| Compound | Symmetry | System | expt. | Method | Result |
|---|---|---|---|---|---|
| tetragonal ZnSc2SnN4 | I-4 | - | - | DFT-PBEsol | formation energy per atom -0.86 eV per atom |
| tetragonal Cs2TeBr4I2 | I4/mmm | - | Cs2TeBr4I2 (alloy, Fm-3m): optical gap = 1.73 eV (300 K, UV-visible absorption onset) | WC | calculated bandgap 1.75 eV |
| NbPtGe | P63mc | - | - | PET-OMAD-S (machine-learned potential) | minimum optical phonon frequency ω_min at the Γ point (imaginary modes negative) 82.26 1/cm |
| rhombohedral PbGe3 | R-3m | on the lattice of SnGe3 | - | DFT-HSE06 | calculated bandgap 0.00 eV |